compound & space group & method & remark & result & observed \\
\hline
Fe2Cr3O12 & R-3 & r2SCAN+U+rVV10 & - & largest atomic moment 3.97 μB; magnetisation 0.00 T; lead of parallel spins over the best other order -10 meV per magnetic atom & - \\
VAlB4 & P6/mmm & DFT (r2SCAN) & - & largest atomic moment 0.66 μB; magnetisation 0.00 T; size of the spin polarisation at Fermi level 0.00 %; lead of parallel spins over the best other order -20 meV per magnetic atom & - \\
Y26Ni4Co9PdSi13I25 & R3 & DFT (r2SCAN) & the magnetic order is undecided & largest atomic moment 0.83 μB; magnetisation 0.03 T; size of the spin polarisation at Fermi level 56 %; lead of parallel spins over the best other order 0.0 meV per magnetic atom & - \\
CuRu3O12 & No. 161 & r2SCAN+U & the magnetic order is undecided & largest atomic moment 0.15 μB; magnetisation 0.04 T & - \\
Co8(HPO2Cl)(H2PO2)7Cl8·8H2O & No. 1 & r2SCAN+U+rVV10 & - & largest atomic moment 2.62 μB; magnetisation 0.00 T; lead of parallel spins over the best other order -3 meV per magnetic atom & - \\
MgNiO2 & No. 166 & r2SCAN+U & the magnetic order is undecided & largest atomic moment 1.70 μB; magnetisation 0.63 T & - \\
Zn6Ni23FeO30 & No. 8 & r2SCAN+U & - & largest atomic moment 3.44 μB; magnetisation 0.04 T; lead of parallel spins over the best other order -79 meV per magnetic atom & - \\
TaWMnSi6 & No. 107 & DFT (r2SCAN) & the magnetic order is undecided & largest atomic moment 1.67 μB; magnetisation 0.13 T; size of the spin polarisation at Fermi level 8 %; lead of parallel spins over the best other order 0.0 meV per magnetic atom & - \\
GdSc23PTe12S23 & No. 6 & r2SCAN+rVV10 & - & largest atomic moment 6.98 μB; magnetisation 0.00 T; lead of parallel spins over the best other order -3.5 meV per magnetic atom & - \\
MnNiAl2 & I4/mmm & DFT (r2SCAN) & - & largest atomic moment 3.03 μB; magnetisation 0.00 T; size of the spin polarisation at Fermi level 0.00 %; lead of parallel spins over the best other order -125 meV per magnetic atom & Ni0.5Mn0.5Al (alloy, Pm-3m): saturation moment per atom 0.385 μB (4 K, vibrating sample magnetometry) \\
Ac2FeAlO6 & Fm-3m & r2SCAN+U & - & largest atomic moment 3.99 μB; magnetisation 0.00 T; lead of parallel spins over the best other order -16 meV per magnetic atom & - \\
Fe3Pd & No. 129 & DFT (r2SCAN) & the magnetic order is undecided & largest atomic moment 3.15 μB; magnetisation 0.00 T; size of the spin polarisation at Fermi level 0.00 %; lead of parallel spins over the best other order -4 meV per magnetic atom & - \\
Ag8Hg3Sn4TcTe8Se8 & C2 & r2SCAN+rVV10 & - & largest atomic moment 3.04 μB; magnetisation 0.00 T; lead of parallel spins over the best other order -80 meV per magnetic atom & - \\
CeFeGe2 & No. 11 & DFT (r2SCAN) & the magnetic order is undecided & largest atomic moment 2.75 μB; magnetisation 0.40 T; size of the spin polarisation at Fermi level 25 % & - \\
Fe2PdAl2B2 & Cmmm & DFT (r2SCAN) & - & largest atomic moment 1.65 μB; magnetisation 0.00 T; size of the spin polarisation at Fermi level 0.00 %; lead of parallel spins over the best other order -21 meV per magnetic atom & - \\
EuAg8Hg15B8Se32 & No. 81 & r2SCAN+rVV10 & - & largest atomic moment 6.76 μB; magnetisation 0.00 T; size of the spin polarisation at Fermi level 0.00 %; lead of parallel spins over the best other order -5 meV per magnetic atom & - \\